First-principles data

Crystal & Space group & System & Functional & Remark & Result & experiment \\
\hline
In$_{2}$Cd & Fm$\bar{3}$m & - & r²SCAN & doubtful & avg. Fermi velocity v$_{F}$ 13.62 10⁵ m/s & - \\
LaB$_{6}$ & Pm$\bar{3}$m & -0.8% biaxial strain parallel to (001) & PET-OMat-S (machine-learned potential) & - & V/N 10.1 A^3/atom & unstrained LaB6 (Pm-3m): volume = 10.26 Å³/atom (diffraction) \\
Zn$_{3}$CdO$_{4}$ & Cm & - & GGA-PBEsol & doubtful: the gap is so narrow that the bands may be inverted & CBM effective mass 0.07 m_e & - \\
MgGeN$_{2}$ & P3m1 & +0.75% biaxial strain parallel to (0001) & GGA-PBEsol & - & B$_{0}$ 131 GPa & - \\